DFT results

* monoclinic ordered Cd$_{0.5}$Zn$_{0.5}$Ga$_2$O$_4$ (C2/m, No. 12), -1% (001) biaxial strain: GGA-PBE volume 11.2 Å³ per atom
* monoclinic VW$_3$CN$_3$ (Cm, No. 8): GGA-PBEsol formation energy -0.38 eV per atom
* wurtzite BeTe (P63mc), +1.5% uniaxial strain along [11-20]: SCAN energy relative to the unstrained cell 1.671 meV/atom, uniaxial stress, positive in tension 1.583 GPa
* tetragonal ordered CdS$_{0.4}$Se$_{0.4}$Te$_{0.2}$ (I-4m2, No. 119): GGA-PBE computed smallest direct gap 0.530 eV
* beta-LiAsSe$_2$: PBE+D2 volume 20.7 Å³ per atom [lab value: volume = 21.74 Å³/atom (100 K, diffraction)]
* hexagonal YLuH$_6$O$_6$ (P-6, No. 174): LAK hole mass (harmonic mean over directions) 1.103 m_e
* 2H-WS$_2$ (P6$_3$/mmc, No. 194): rVV10 (remark: without LO-TO splitting) highest zone-center phonon frequency 418 cm⁻¹ [lab value: highest zone-centre phonon = 438.3 cm⁻¹ (powder, 300 K, infrared reflectance)]
* D03 Mg$_3$La: GGA-PBE lattice constant a 7.502 Å, density 3.332 g/cm³, mean distance to the nearest neighbour 3.249 Å [lab value: a = 7.495 Å (cubic)]
* rhombohedral Si$_5$C$_3$Ge$_2$ (R3m, No. 160): PET-OMat-S (machine-learned potential) (remark: without LO-TO splitting) highest zone-center phonon frequency 807 cm⁻¹
* tetragonal HgZnSnS$_4$ (I-4, No. 82): PET-OMat-S (machine-learned potential) formation energy -0.41 eV per atom
* rutile TiO$_2$: r²SCAN0 computed smallest direct gap 4.509 eV [lab value: smallest direct gap = 3.2 eV (rutile)]
* orthorhombic Pt$_5$NiSi$_3$ (Amm2, No. 38), -3% (001) biaxial strain: CHGNet 0.3.0 (machine-learned potential) (remark: doubtful: it relaxed to a cell whose proportions differ from the given one's by over 8%) energy relative to the unstrained cell 8.086 meV/atom, mean in-plane stress, positive in tension 0.326 GPa
* wurtzite AlN (P6$_3$mc, No. 186): GGA-PBEsol volume 10.5 Å³ per atom [lab value: volume = 10.43 Å³/atom (diffraction)]
* MgCoO3 (R-3): GGA-PBE volume 9.6 Å³ per atom
* hexagonal CaLiAs (P-62m, No. 189): GGA-PBE hole mass (harmonic mean over directions) 0.273 m_e, shear modulus (Hill average) 36.51 GPa, Young's modulus (Hill average) 86.03 GPa, elastic constant C11 82.42 GPa, elastic constant C12 19.71 GPa
* 4H-SiC (P6$_3$mc, No. 186), initial space group P63mc: PET-MAD-S 1.6 (machine-learned potential) energy relative to the R3m structure 1.12 meV/atom